Computed values

CsGeI2Br (space group Pmmm), +1% uniaxial strain along [100] by DFT (PBEsol) => calculated smallest valence-to-conduction band gap at the same k-point 1.726 eV
TaWSi2C4 (space group P3m1), -2.4% biaxial strain in the (0001) plane by PET-OMat-S (machine-learned potential) => strain energy E_s 16.03 meV atom⁻¹, average in-plane stress (tensile positive) -8.971 GPa
Sr2FeNbO6 (space group P4/mmm), +4.5% biaxial strain in the (110) plane by MACE-MPA-0 (machine-learned potential) => average volume per atom 14 Å³ per atom
Sr2MgB2O6 (space group C2/m), +1.5% biaxial strain in the (010) plane by DFT (PBE) => average volume per atom 12 Å³ per atom [experiment: unstrained Sr2MgB2O6 (C2/m): volume 11.35 Å³/atom (113 K, diffraction)]